Calculated properties

- HfNbC2 (space group P4/mmm, no. 123), 1 + 1 superlattice: PBEsol elastic Debye temperature θD 650.4 K
- InAl2P2As (space group I-4m2, no. 119): PBE hole effective mass (harmonic mean over directions) 0.250 m_e
- NaLiSe (space group F-43m, no. 216): PBEsol mass per unit volume 2.719 g/cm3, average distance from each atom to its closest neighbor 2.785 Å, mean Li–neighbor distance (4 nearest neighbors) 2.785 Å, mean Na–neighbor distance (4 nearest neighbors) 2.785 Å
- TiAgPt2 (space group P-6m2, no. 187): PET-OMat-S (machine-learned potential) elastic modulus C44 37.51 GPa, VRH Poisson's ratio 0.366, polycrystalline longitudinal sound velocity 3.719 km/s, polycrystalline transverse sound velocity 1.709 km/s, elastic Debye temperature θD 226.5 K
- Ti2CuAl (space group P4/mmm, no. 123): r2SCAN ΔHf -0.3 eV atom⁻¹
- RhPtNiAl3 (space group P4mm, no. 99): SevenNet-l3i5 (machine-learned potential) bulk modulus K 183 GPa
- L1₁-ordered PtCu, +3% biaxial strain in the (0001) plane, other dimensions held: r2SCAN (remark: doubtful) electronic DOS in a window of about ±0.2 eV centered on the Fermi energy 0.441 states/eV per atom
- TaAl (space group P-3m1, no. 164): PBE electronic DOS in a window of about ±0.2 eV centered on the Fermi energy 0.607 states/eV per atom, Fermi-surface average of vF 4.190 10⁵ m/s
- Cu3Au-type Pt3Sc: PBEsol elastic modulus C44 134.1 GPa, VRH Poisson's ratio 0.294, polycrystalline longitudinal sound velocity 4.692 km/s, polycrystalline transverse sound velocity 2.535 km/s, elastic Debye temperature θD 338.3 K
- TaVC (space group P3m1, no. 156): r2SCAN calculated band-gap energy 0.0 eV
- rock-salt LaP, -1.5% uniaxial strain along [001]: LDA (VWN) electronic DOS in a window of about ±0.2 eV centered on the Fermi energy 0.103 states/eV per atom
- wurtzite ZnS, -3% biaxial strain in the (0001) plane: PBEsol length of lattice vector a 3.665 Å, unit-cell edge length c 6.327 Å, mass per unit volume 4.396 g/cm3, average distance from each atom to its closest neighbor 2.284 Å, shortest S nearest-neighbour distance 2.284 Å, longest S–neighbour distance in the first coordination sphere 2.303 Å; vs experimental value: unstrained ZnS (wurtzite 2H, P63mc): density 4.09 g/cm³ (X-ray density); unstrained ZnS (wurtzite, P63mc): a = 3.84, c = 6.28 Å
- MgHgS2 (space group P-4m2), +1% biaxial strain in the (001) plane: PBEsol frequency of the lowest Γ-point optical mode (negative values denote imaginary frequencies) 54.62 cm⁻¹, direction-averaged lattice contribution to the thermal conductivity at room temperature 2.865 W/mK, κL perpendicular to c at room temperature 3.411 W/mK, κL along the c axis at room temperature 1.775 W/mK, average κL at room temperature (isotopically pure) 2.901 W/mK
- zircon-type LuPO4 (space group I41/amd, no. 141), at 3 GPa: PBEsol (remark: without LO-TO splitting) highest phonon wavenumber at q = 0 (without LO–TO splitting) 1058 cm⁻¹; vs experimental value: LuPO4 (I41/amd) at ambient pressure: highest zone-centre phonon 1067 cm⁻¹ (295 K, micro-Raman)
- hexagonal Na3Sb (space group P63/mmc): LDA conduction-band effective mass 0.07 m_e
- rock-salt ScS, +2% biaxial strain in the (111) plane: PBE calculated band-gap energy 0.0 eV; vs experimental value: unstrained ScS (Fm-3m): band gap 0 eV (a metal, no gap)
- LaAlGe (space group I41md, no. 109), +1.2% biaxial strain in the (001) plane: revPBE+D3(BJ) cell volume per atom 23 Å³ per atom; vs experimental value: unstrained LaAlGe (I41md): volume 23.23 Å³/atom (diffraction)
- perovskite-type Sc3InB: r2SCAN frequency of the lowest Γ-point optical mode (negative values denote imaginary frequencies) 119.4 cm⁻¹, electron-phonon coupling parameter 0.644, electronic mean free path at room temperature 2.819 nm
- Li2AuSn (space group F-43m, no. 216): r2SCAN electronic DOS in a window of about ±0.2 eV centered on the Fermi energy 0.246 states/eV per atom, Fermi-surface average of vF 10.85 10⁵ m/s
- TiH2 (space group I4/mmm, no. 139), on the lattice of HfH2: LDA electronic DOS in a window of about ±0.2 eV centered on the Fermi energy 0.338 states/eV per atom, Fermi-surface average of vF 2.671 10⁵ m/s, isotropic shear modulus μ (Hill approximation) 39.46 GPa, Hill Young's modulus EH 98.19 GPa, elastic modulus C11 141.6 GPa, elastic modulus C12 31.90 GPa
- RhCuAl (space group F-43m): PBEsol cell volume per atom 15 Å³ per atom
- Nb2CN (space group P-6m2, no. 187), on the lattice of Zr2CN: PBE electronic DOS in a window of about ±0.2 eV centered on the Fermi energy 0.486 states/eV per atom
- cubic AlP, +2% uniaxial strain along [111]: B3LYP calculated band-gap energy 2.9 eV; vs experimental value: unstrained AlP (F-43m): band gap 2.45 eV (300 K)
- KO3Br (space group R3m, no. 160), +3.6% biaxial strain in the (0001) plane, other dimensions held: vdW-DF-cx calculated band-gap energy 3.3 eV